Calculated properties

Calculations on Sc₂CAs (P6₃/mmc) with r2SCAN yield a volume per atom of 16 A^3/atom.
Calculations on yttrium orthovanadate (I4₁/amd) (+1.5% axial strain in the [001] direction) with HSEsol yield a calculated smallest direct gap of 4.326 eV. When unstrained YVO4 (I41/amd) is measured, the band gap is 3.5 eV.
Calculations on Na₂SrI₄ (C2/m) with SCAN yield a calculated smallest direct gap of 4.309 eV.
Calculations on RbKSb2S4 (C2) (+1.6% biaxial strain in the (001) plane) with LDA yield a calculated E_gap of 1.6 eV.
With PET-MAD-S 1.6 (machine-learned potential), we obtain for Sc₂PdCuAl₄ (Amm2) an incompressibility of 95 GPa.
With HSE06, we obtain for K₃AuI₂ (I4/mmm) (remark: without LO-TO splitting) an ω_max(Γ) of 109 1/cm.
Calculations on InGaSSe₂ (Cc) (-1.5% (010) biaxial strain, out-of-plane dimension fixed) with r2SCAN yield a static relative permittivity of 11.
With PBEsol, we obtain for half-Heusler ZrCoBi (-2% axial strain in the [110] direction) a lowest zone-center optical phonon frequency (negative if imaginary) of 177.1 1/cm, a mean κ_lat (T = 300 K) of 17.93 W/m-K and a lattice thermal conductivity (κxx + κyy + κzz)/3 at 300 K with one isotope per element of 18.26 W/m-K. In the lab, unstrained ZrCoBi (F-43m) shows a thermal conductivity of 8.9 W/(m K) (polycrystal, 295 K, less the electrons' part, laser flash).